At the PET-OMAD-S (machine-learned potential) level, AgAl<sub>3</sub> (space group P4/mmm) (-1% isotropic strain within the (001) plane) shows an atomic volume of 15.9 Å³/atom.
Experimentally, unstrained SrI2 (Pnma) has a volume of 42.38 Å³/atom (diffraction). According to PET-MAD-S 1.6 (machine-learned potential), SrI<sub>2</sub> (space group Pnma) (-1.5% axial strain in the [100] direction) has an atomic volume of 43.1 Å³/atom.
According to r2SCAN meta-GGA, ordered Sc<sub>0.5</sub>Ga<sub>0.5</sub>NO<sub>4</sub> (space group P-4) has an atomic volume of 12.0 Å³/atom.
In experiments on InN (P63mc), the volume is 15.39 Å³/atom (diffraction). According to DFT-LDA, B1 InN has an atomic volume of 12.4 Å³/atom.
At the PW91 level, MnCo<sub>3</sub> (space group Pm-3m) (remark: doubtful) shows an atomic volume of 10.4 Å³/atom.
At the DFT (PBEsol) level, ScPb<sub>2</sub>TaO<sub>6</sub> (space group Pmm2) shows an atomic volume of 13.5 Å³/atom.
Measurements on SnSe (Fm-3m) find a volume of 27.27 Å³/atom (diffraction). At the PET-OMat-S (machine-learned potential) level, NaCl-type SnSe shows an atomic volume of 27.8 Å³/atom.
At the GFN1-xTB (tight binding) level, ordered WS<sub>1.25</sub>Se<sub>0.75</sub> (space group P3m1) (-2% isotropic strain within the (0001) plane) shows an atomic volume of 17.1 Å³/atom.
According to DFT (PBEsol), Li<sub>2</sub>NbAsO<sub>6</sub> (space group R3) (+3% axial strain in the [0001] direction) has an atomic volume of 10.6 Å³/atom.
At the PET-OMat-S+D3(BJ) (machine-learned potential) level, Sb4S3Te3 (space group C2/m) (at 3 GPa) shows an atomic volume of 26.4 Å³/atom.
According to DFT (PBE), Pt3NiSi4 (space group Pm) (-1% biaxial strain in the (010) plane) has an atomic volume of 14.5 Å³/atom.
According to PET-OMAD-S (machine-learned potential), Ir<sub>5</sub>Sn<sub>7</sub> (space group I4mm) (-1.5% isotropic strain within the (001) plane) has an atomic volume of 19.3 Å³/atom.
Measurements on BaMn2P2 (I4/mmm) find a volume of 21.29 Å³/atom (diffraction). According to MACE-MPA-0 (machine-learned potential), BaMn2P2 (space group I4/mmm) (remark: not the ground state) has an atomic volume of 18.6 Å³/atom.
At the MACE-MPA-0 (machine-learned potential) level, YGaO<sub>3</sub> (space group R3c) shows an atomic volume of 11.8 Å³/atom.
According to DFT (PBEsol), LaYAl<sub>2</sub>O<sub>6</sub> (space group R32) (+3.6% axial strain in the [11-20] direction) has an atomic volume of 10.7 Å³/atom.
At the SevenNet-0 (machine-learned potential) level, TiNbCoAl<sub>3</sub> (space group Amm2) (remark: doubtful: it relaxed to a cell whose proportions differ from the given one's by over 8%) shows an atomic volume of 15.0 Å³/atom.
At the SevenNet-0 (machine-learned potential) level, IrCo<sub>2</sub>Pt (space group I-4m2) (-1% isotropic strain within the (100) plane) shows an atomic volume of 13.0 Å³/atom.
At the DFT (PBEsol) level, SrAl2ZrO6 (space group P4/mmm) shows an atomic volume of 10.0 Å³/atom.
According to SevenNet-0 (machine-learned potential), Fe<sub>13</sub>Co<sub>3</sub> (space group P4/mmm) (+1.5% isotropic strain within the (001) plane) has an atomic volume of 11.7 Å³/atom.
According to SevenNet-0 (machine-learned potential), Cu<sub>2</sub>Zn<sub>3</sub>O<sub>5</sub> (space group R3m) has an atomic volume of 12.1 Å³/atom.
At the DFT (PBEsol) level, BaCuSeF (space group P4/nmm) shows an atomic volume of 19.6 Å³/atom.
According to DFT (PBE), ordered Ge<sub>0.5</sub>Si<sub>2.5</sub>N<sub>4</sub> (space group Pm) (-0.8% isotropic strain within the (001) plane) has an atomic volume of 10.8 Å³/atom.
At the r²SCAN+rVV10 level, Ge2InSbS5 (space group R3m) shows an atomic volume of 22.5 Å³/atom.
According to DFT (PBE), Al3In5O12 (space group P1) has an atomic volume of 10.9 Å³/atom.